{"formula": "ScTiSi2", "sg": "Pmn21", "xc": "DFT-r2SCAN", "volume [Å³/atom]": 16}
{"formula": "ZrSnF6", "sg": "Cmme", "xc": "r2SCAN+rVV10", "volume [Å³/atom]": 14, "measured": "ZrSnF6 (P2/c): volume = 13.83 Å³/atom (295 K, diffraction)"}
{"formula": "Pb2O(SO4)", "sg": "C2/m", "xc": "DFT-PBE", "volume [Å³/atom]": 17, "measured": "volume = 15.39 Å³/atom (diffraction)"}
{"formula": "TlCo4S4", "sg": "Cmmm", "xc": "DFT-r2SCAN", "volume [Å³/atom]": 20}
{"formula": "cobalt(III) oxyfluoride", "sg": "P3m1", "xc": "r2SCAN+rVV10", "volume [Å³/atom]": 10}
{"formula": "Si5TeO12", "sg": "C2", "xc": "DFT-r2SCAN", "volume [Å³/atom]": 14}
{"formula": "Ra2SrAg3Sb3", "sg": "P6322", "xc": "r2SCAN+rVV10", "volume [Å³/atom]": 32}
{"formula": "Cs5Sr2Sb3", "sg": "I4/mmm", "xc": "DFT-PBE", "volume [Å³/atom]": 50}